As measured, LiBr (NaCl structure, Fm-3m) at ambient pressure has a band gap of 7.6 eV.
Task: estimate the HSE06 result for rock-salt lithium bromide (at 20 GPa).
Answer: theoretical smallest direct gap 7.474 eV

Q: What does HSE06@PBE give for KLiHI [P4mm] (+3% biaxial strain in the (100) plane)?
A: The theoretical smallest direct gap is 4.552 eV.

Q: What does LDA give for W4S5Se3 [P3m1]?
A: The theoretical smallest direct gap is 1.246 eV.

Q: What does PBE0@PBE give for GaInO$_{6}$Y$_{2}$ [R3] (at 12 GPa)?
A: The theoretical smallest direct gap is 5.631 eV.

Task: estimate the HSE06@PBE result for indium gallium aluminum nitride (In₂GaAlN₄) [Pc, No. 7].
Answer: theoretical smallest direct gap 1.994 eV

Q: What does HSE06 give for ClCu$_{3}$S$_{3}$Te [R3m] (+3% shear deformation between [1$\bar{1}$00] and [11$\bar{2}$0])?
A: The theoretical smallest direct gap is 1.760 eV.

Task: estimate the GW (G₀W₀@PBE) result for BClN$_{2}$Ti [I$\bar{4}$m2] (at the lattice parameters of BZrN$_{2}$Cl).
Answer: theoretical smallest direct gap 2.105 eV

Q: What does HSE03 give for Ba$_{2}$O$_{6}$SnTi [P4/mmm]?
A: The theoretical smallest direct gap is 4.133 eV.

Task: estimate the r2SCAN+rVV10 result for AlBNP [Pmm2] (remark: doubtful: the gap is so narrow that the bands may be crossed or inverted).
Answer: theoretical smallest direct gap 0.049 eV

When BaTiO3 (Pm-3m) is measured, the band gap is 3.41 eV (thermal gap from high-temperature equilibrium conductivity (above 600 C), conductivity minimum vs PO2).
Q: What does HSE06 give for cubic barium titanate [Pm$\bar{3}$m]?
A: The theoretical smallest direct gap is 3.239 eV.

In experiments on unstrained SiO2 (P42/mnm), the optical gap is 8.75 eV (single crystal, 290 K, optical absorption threshold).
Q: What does r²SCAN give for silica [P6$_{3}$22] ((11$\bar{2}$0) in-plane biaxial strain of +1.5%, no out-of-plane cell relaxation)?
A: The theoretical smallest direct gap is 6.160 eV.

Task: estimate the HSE06@PBE result for ordered Sn$_{0.75}$Si$_{0.25}$O$_{2}$ [P3m1].
Answer: theoretical smallest direct gap 3.566 eV